Computed values

Formula & Symmetry & System & Theory & Remark & Result & measured \\
\hline
PtPd2Al & P4/mmm & - & DFT (PBEsol) & - & volume per atom 14.3 Å^3/atom & - \\
Sc$_{2}$GaAlN$_{4}$ & #82 & uniaxially strained by +3% along [110] & hybrid DFT (HSE06) & - & calculated energy gap 3.98 eV & - \\
Bi7O5F11 & C2 & - & SevenNet-l3i5 (machine-learned potential) & - & volume per atom 15.4 Å^3/atom & volume 14.85 Å³/atom (293 K, diffraction) \\
barium carbonate (BaCO$_{3}$) & #155 & - & DFT (PBEsol) & - & calculated energy gap 4.23 eV & - \\
Mg$_{2}$Al$_{2}$Se$_{3}$Te$_{2}$ & #164 & - & vdW-DF & - & calculated minimum direct band gap 2.005 eV & - \\
CdZn$_{7}$S$_{7}$Se & #156 & - & DFT (PBEsol) & - & harmonic mean of the directional hole effective masses 0.428 m0; median energy of optical excitations 5.900 eV & - \\
ZnPb2SnS4 & C2/m & - & DFT (PBEsol) & - & compression modulus 51 GPa & - \\
Xe & P63/mmc & - & PBEsol+D3(BJ) & - & volume per atom 53.1 Å^3/atom & - \\
Rh$_{2}$Pd$_{3}$ & #166 & at 2 GPa & WC & - & calculated energy gap 0.00 eV & - \\
Nb$_{5}$Ir$_{7}$ & #25 & uniaxially strained by -1.2% along [010] & CHGNet 0.3.0 (machine-learned potential) & doubtful: it relaxed to a cell whose proportions differ from the given one's by over 8% & strain energy E$_{s}$ 0.572 meV atom⁻¹; σ$_{uniaxial}$ (tensile > 0) -0.926 GPa & - \\
Zr$_{2}$CuAl & #123 & - & RPA@r2SCAN & doubtful: it includes the strain energy of another functional's geometry & formation energy -0.31 eV per atom & - \\
Pu$_{2}$InGa & #123 & - & PBEsol+SOC & - & density of states within about 0.4 eV of the Fermi energy 1.973 states/eV per atom; highest spin magnetic moment among all atomic sites 4.964 μB; largest single-atom μ$_{orb}$ (magnitude) 1.890 μB & - \\
KRbU$_{2}$O$_{6}$ & #225 & - & DFT (PBEsol) & - & onset energy of strong light absorption (abs. coeff. 10/μm) 3.136 eV; reflectivity at 589 nm 17.34 %; RI at 589 nm 2.427; Im(ñ) at 589 nm 0.002; RI at 193 nm 1.829; Im(ñ) at 193 nm 1.170 & - \\
Fe$_{2}$Co$_{3}$Pt & #164 & uniaxially strained by +1.2% along [0001] & DFT (PBEsol) & - & average strain perpendicular to the loading direction -0.252 % & - \\
BaVAsO$_{6}$ & #149 & - & DFT (LDA) & - & CBM effective mass 0.98 m0 & - \\
C$_{4}$H$_{3}$Cl$_{2}$NS & #14 & at 1.5 GPa & TASK & - & harmonic mean of the directional hole effective masses 2.231 m0 & - \\